Simulation summary

1. MoZnO4 [P2/c], Re on the Zn site, 1 of 4 replaced: HSE06 hybrid DFT calculated largest spacing between adjacent energy levels near the Fermi level 1.394 eV, calculated HOMO-LUMO energy gap ΔEHL 1.036 eV, total spin moment per cell 1 μ_B; vs experiment: MoZnO4 (P2/c): optical gap = 3.17 eV (at an unstated temperature, by optical absorption, on a powder of microcrystals)